We ran Boltzmann equation in the hybrid HSE06 on LaSe2 [P21/c] (temperature: 300) and found that its orientationally averaged κph at T = 300 K from the BTE with HSE06 force constants is 2.32 W/mK, its lattice thermal conductivity along the least conductive direction at 300 K (BTE, HSE06) is 2.08 W/mK, its max-to-min anisotropy ratio of the phonon thermal conductivity at 300 K from HSE06 BTE calculations is 1.17, its phonon ⟨Γ/ω⟩ at 300 K (HSE06, BTE) is 1.51 % and its off-diagonal share of the lattice thermal conductivity at 300 K in an HSE06 BTE calculation is 6.97 %.
We ran Boltzmann equation in the hybrid HSE06+D3 on InSCl [P21/c] (temperature: 300) and found that its orientationally averaged κph at T = 300 K from the BTE with HSE06 force constants is 0.96 W/mK, its lattice thermal conductivity along the least conductive direction at 300 K (BTE, HSE06) is 0.57 W/mK, its max-to-min anisotropy ratio of the phonon thermal conductivity at 300 K from HSE06 BTE calculations is 2.54, its phonon ⟨Γ/ω⟩ at 300 K (HSE06, BTE) is 6.90 % and its off-diagonal share of the lattice thermal conductivity at 300 K in an HSE06 BTE calculation is 19.00 %.
When Mg3ZnTe4 [I-42m] (temperature: 300, grain: 20) is calculated with Boltzmann equation in the hybrid HSE06, the orientationally averaged κph at T = 300 K from the BTE with HSE06 force constants is 12.06 W/mK, the lattice thermal conductivity along the least conductive direction at 300 K (BTE, HSE06) is 12.01 W/mK, the max-to-min anisotropy ratio of the phonon thermal conductivity at 300 K from HSE06 BTE calculations is 1.01, the phonon ⟨Γ/ω⟩ at 300 K (HSE06, BTE) is 0.96 %, the off-diagonal share of the lattice thermal conductivity at 300 K in an HSE06 BTE calculation is 0.77 % and the average lattice thermal conductivity at 300 K for a grain size of 20 nm (HSE06) is 2.1 W/mK.
When EuB₂S₄ [#14] (temperature: 300) is calculated with Boltzmann equation in the hybrid HSE06 (remark: without scattering by spins), the orientationally averaged κph at T = 300 K from the BTE with HSE06 force constants is 1.96 W/mK, the lattice thermal conductivity along the least conductive direction at 300 K (BTE, HSE06) is 1.20 W/mK and the max-to-min anisotropy ratio of the phonon thermal conductivity at 300 K from HSE06 BTE calculations is 2.26.
Experiment gives Al2O3 (R-3c) a thermal conductivity of 30 W/(m K) (sapphire (α), 300 K). We ran Boltzmann equation in the hybrid HSE06 on α-Al2O3 [R-3c] (temperature: 300) and found that its orientationally averaged κph at T = 300 K from the BTE with HSE06 force constants is 35.68 W/mK, its lattice thermal conductivity along the least conductive direction at 300 K (BTE, HSE06) is 34.49 W/mK, its max-to-min anisotropy ratio of the phonon thermal conductivity at 300 K from HSE06 BTE calculations is 1.10, its phonon ⟨Γ/ω⟩ at 300 K (HSE06, BTE) is 0.74 % and its off-diagonal share of the lattice thermal conductivity at 300 K in an HSE06 BTE calculation is 1.74 %.
When ordered Hf₀.₈₇₅Ti₀.₁₂₅O₂ [#1] (temperature: 300) is calculated with Boltzmann equation in the hybrid HSE06, the orientationally averaged κph at T = 300 K from the BTE with HSE06 force constants is 3.51 W/mK, the lattice thermal conductivity along the least conductive direction at 300 K (BTE, HSE06) is 2.98 W/mK, the max-to-min anisotropy ratio of the phonon thermal conductivity at 300 K from HSE06 BTE calculations is 1.36, the phonon ⟨Γ/ω⟩ at 300 K (HSE06, BTE) is 2.50 % and the off-diagonal share of the lattice thermal conductivity at 300 K in an HSE06 BTE calculation is 18.00 %.
We ran Boltzmann equation in the hybrid HSE06 on ZnGaAsS [R3m] (temperature: 300) and found that its orientationally averaged κph at T = 300 K from the BTE with HSE06 force constants is 19.91 W/mK, its lattice thermal conductivity along the least conductive direction at 300 K (BTE, HSE06) is 19.62 W/mK, its max-to-min anisotropy ratio of the phonon thermal conductivity at 300 K from HSE06 BTE calculations is 1.02, its phonon ⟨Γ/ω⟩ at 300 K (HSE06, BTE) is 1.42 % and its off-diagonal share of the lattice thermal conductivity at 300 K in an HSE06 BTE calculation is 0.51 %.
When BiFeO3 (R3c) is measured, the thermal conductivity is 2.17 W/(m K) (295 K, optothermal Raman thermometry). When rhombohedral bismuth iron oxide (temperature: 300) is calculated with Boltzmann equation in the hybrid HSE06 (remark: without scattering by spins), the orientationally averaged κph at T = 300 K from the BTE with HSE06 force constants is 3.40 W/mK, the lattice thermal conductivity along the least conductive direction at 300 K (BTE, HSE06) is 3.13 W/mK and the max-to-min anisotropy ratio of the phonon thermal conductivity at 300 K from HSE06 BTE calculations is 1.13.
We ran Boltzmann equation in the hybrid HSE06+D3 on InGeSe [#166] (temperature: 300) and found that its orientationally averaged κph at T = 300 K from the BTE with HSE06 force constants is 12.08 W/mK, its lattice thermal conductivity along the least conductive direction at 300 K (BTE, HSE06) is 2.76 W/mK, its max-to-min anisotropy ratio of the phonon thermal conductivity at 300 K from HSE06 BTE calculations is 6.07, its phonon ⟨Γ/ω⟩ at 300 K (HSE06, BTE) is 0.55 % and its off-diagonal share of the lattice thermal conductivity at 300 K in an HSE06 BTE calculation is 0.34 %.
When LiInTe2 [I-42d] (temperature: 300) is calculated with Boltzmann equation in the hybrid HSE06+D3, the orientationally averaged κph at T = 300 K from the BTE with HSE06 force constants is 3.91 W/mK, the lattice thermal conductivity along the least conductive direction at 300 K (BTE, HSE06) is 3.62 W/mK, the max-to-min anisotropy ratio of the phonon thermal conductivity at 300 K from HSE06 BTE calculations is 1.24, the phonon ⟨Γ/ω⟩ at 300 K (HSE06, BTE) is 1.29 % and the off-diagonal share of the lattice thermal conductivity at 300 K in an HSE06 BTE calculation is 1.71 %.
When cadmium hafnate [#148] (temperature: 300) is calculated with Boltzmann equation in the hybrid HSE06, the orientationally averaged κph at T = 300 K from the BTE with HSE06 force constants is 6.10 W/mK, the lattice thermal conductivity along the least conductive direction at 300 K (BTE, HSE06) is 5.03 W/mK, the max-to-min anisotropy ratio of the phonon thermal conductivity at 300 K from HSE06 BTE calculations is 1.32, the phonon ⟨Γ/ω⟩ at 300 K (HSE06, BTE) is 2.41 % and the off-diagonal share of the lattice thermal conductivity at 300 K in an HSE06 BTE calculation is 4.62 %.
When Lu2WO6 [P2/c] (temperature: 300) is calculated with Boltzmann equation in the hybrid HSE06, the orientationally averaged κph at T = 300 K from the BTE with HSE06 force constants is 4.51 W/mK, the lattice thermal conductivity along the least conductive direction at 300 K (BTE, HSE06) is 3.74 W/mK, the max-to-min anisotropy ratio of the phonon thermal conductivity at 300 K from HSE06 BTE calculations is 1.35, the phonon ⟨Γ/ω⟩ at 300 K (HSE06, BTE) is 2.11 % and the off-diagonal share of the lattice thermal conductivity at 300 K in an HSE06 BTE calculation is 11.04 %.
When lead-tin yellow type I (Pb₂SnO₄) [#135] (temperature: 300) is calculated with Boltzmann equation in the hybrid HSE06, the orientationally averaged κph at T = 300 K from the BTE with HSE06 force constants is 4.00 W/mK, the lattice thermal conductivity along the least conductive direction at 300 K (BTE, HSE06) is 3.03 W/mK, the max-to-min anisotropy ratio of the phonon thermal conductivity at 300 K from HSE06 BTE calculations is 1.95, the phonon ⟨Γ/ω⟩ at 300 K (HSE06, BTE) is 2.21 % and the off-diagonal share of the lattice thermal conductivity at 300 K in an HSE06 BTE calculation is 7.08 %.
We ran Boltzmann equation in the hybrid HSE06 on MgZnS2 [P-4m2] (temperature: 300) and found that its orientationally averaged κph at T = 300 K from the BTE with HSE06 force constants is 17.45 W/mK, its lattice thermal conductivity along the least conductive direction at 300 K (BTE, HSE06) is 14.93 W/mK, its max-to-min anisotropy ratio of the phonon thermal conductivity at 300 K from HSE06 BTE calculations is 1.25, its phonon ⟨Γ/ω⟩ at 300 K (HSE06, BTE) is 0.94 % and its off-diagonal share of the lattice thermal conductivity at 300 K in an HSE06 BTE calculation is 0.53 %.
We ran Boltzmann equation in the hybrid HSE06 on O'3-sodium nickel dioxide [#12] (temperature: 300) (remark: without scattering by spins) and found that its orientationally averaged κph at T = 300 K from the BTE with HSE06 force constants is 17.53 W/mK, its lattice thermal conductivity along the least conductive direction at 300 K (BTE, HSE06) is 7.73 W/mK and its max-to-min anisotropy ratio of the phonon thermal conductivity at 300 K from HSE06 BTE calculations is 4.25.
We ran Boltzmann equation in the hybrid HSE06 on AgCuHgGeSe₄ [#82] (temperature: 300) and found that its orientationally averaged κph at T = 300 K from the BTE with HSE06 force constants is 0.81 W/mK, its lattice thermal conductivity along the least conductive direction at 300 K (BTE, HSE06) is 0.80 W/mK, its max-to-min anisotropy ratio of the phonon thermal conductivity at 300 K from HSE06 BTE calculations is 1.01, its phonon ⟨Γ/ω⟩ at 300 K (HSE06, BTE) is 6.10 % and its off-diagonal share of the lattice thermal conductivity at 300 K in an HSE06 BTE calculation is 13.00 %.
In the lab, GdVO4 (I41/amd) shows a thermal conductivity of 9.9 W/(m K) (zircon, single crystal, along a, 300 K, undoped). We ran Boltzmann equation in the hybrid HSE06 on zircon-type gadolinium orthovanadate (temperature: 300) (remark: without scattering by spins) and found that its orientationally averaged κph at T = 300 K from the BTE with HSE06 force constants is 7.70 W/mK, its lattice thermal conductivity along the least conductive direction at 300 K (BTE, HSE06) is 7.07 W/mK and its max-to-min anisotropy ratio of the phonon thermal conductivity at 300 K from HSE06 BTE calculations is 1.26.
We ran Boltzmann equation in the hybrid HSE06 on ZnAlSbTe [#29] (temperature: 300) and found that its orientationally averaged κph at T = 300 K from the BTE with HSE06 force constants is 11.06 W/mK, its lowest principal lattice thermal conductivity κ_lat at T = 300 K with the HSE06 hybrid functional is 9.93 W/mK, its lattice thermal conductivity anisotropy κ_max/κ_min at 300 K (HSE06) is 1.26, its mode-averaged phonon linewidth normalized by frequency at 300 K with the HSE06 hybrid functional is 0.8 % and its off-diagonal share of the lattice thermal conductivity at 300 K in an HSE06 BTE calculation is 0.71 %.
Measurements on CuInTe2 (I-42d) find a thermal conductivity of 4.9 W/(m K) (chalcopyrite, 300 K). We ran Boltzmann equation in the hybrid HSE06 on CuInTe2 [I-42d] (temperature: 300) and found that its orientationally averaged κph at T = 300 K from the BTE with HSE06 force constants is 6.85 W/mK, its lattice thermal conductivity along the least conductive direction at 300 K (BTE, HSE06) is 6.78 W/mK, its max-to-min anisotropy ratio of the phonon thermal conductivity at 300 K from HSE06 BTE calculations is 1.03 and its phonon ⟨Γ/ω⟩ at 300 K (HSE06, BTE) is 1.43 %.
We ran Boltzmann equation in the hybrid HSE06 on WTe₃O₁₂ [#2] (temperature: 300) and found that its orientationally averaged κph at T = 300 K from the BTE with HSE06 force constants is 29.99 W/mK, its lattice thermal conductivity along the least conductive direction at 300 K (BTE, HSE06) is 26.27 W/mK, its max-to-min anisotropy ratio of the phonon thermal conductivity at 300 K from HSE06 BTE calculations is 1.33, its phonon ⟨Γ/ω⟩ at 300 K (HSE06, BTE) is 1.00 % and its off-diagonal share of the lattice thermal conductivity at 300 K in an HSE06 BTE calculation is 1.00 %.
We ran Boltzmann equation in the hybrid HSE06 on ordered AgAlSe₀.₅S₁.₅ [#5] (temperature: 300) and found that its orientationally averaged κph at T = 300 K from the BTE with HSE06 force constants is 1.24 W/mK, its lattice thermal conductivity along the least conductive direction at 300 K (BTE, HSE06) is 1.12 W/mK, its max-to-min anisotropy ratio of the phonon thermal conductivity at 300 K from HSE06 BTE calculations is 1.23, its phonon ⟨Γ/ω⟩ at 300 K (HSE06, BTE) is 4.14 % and its off-diagonal share of the lattice thermal conductivity at 300 K in an HSE06 BTE calculation is 11.78 %.
When PrY₃S₆ [#11] (temperature: 300) is calculated with Boltzmann equation in the hybrid HSE06, the orientationally averaged κph at T = 300 K from the BTE with HSE06 force constants is 3.42 W/mK, the lattice thermal conductivity along the least conductive direction at 300 K (BTE, HSE06) is 2.43 W/mK, the max-to-min anisotropy ratio of the phonon thermal conductivity at 300 K from HSE06 BTE calculations is 1.88, the phonon ⟨Γ/ω⟩ at 300 K (HSE06, BTE) is 1.57 % and the off-diagonal share of the lattice thermal conductivity at 300 K in an HSE06 BTE calculation is 6.95 %.
When Cu2ZnGeTe4 (I-42m) is measured, the thermal conductivity is 3.8 W/(m K) (295 K, less the electrons' part, room-temperature lattice conductivity). When stannite-type Cu₂ZnGeTe₄ (temperature: 300) is calculated with Boltzmann equation in the hybrid HSE06 (remark: k-mesh untested), the orientationally averaged κph at T = 300 K from the BTE with HSE06 force constants is 8.10 W/mK, the lattice thermal conductivity along the least conductive direction at 300 K (BTE, HSE06) is 6.95 W/mK and the max-to-min anisotropy ratio of the phonon thermal conductivity at 300 K from HSE06 BTE calculations is 1.25.
When ordered Sn₀.₂₅Ge₀.₇₅O₂ [#154] (temperature: 300) is calculated with Boltzmann equation in the hybrid HSE06, the orientationally averaged κph at T = 300 K from the BTE with HSE06 force constants is 2.63 W/mK, the lattice thermal conductivity along the least conductive direction at 300 K (BTE, HSE06) is 1.80 W/mK, the max-to-min anisotropy ratio of the phonon thermal conductivity at 300 K from HSE06 BTE calculations is 2.37, the phonon ⟨Γ/ω⟩ at 300 K (HSE06, BTE) is 2.20 % and the off-diagonal share of the lattice thermal conductivity at 300 K in an HSE06 BTE calculation is 18.00 %.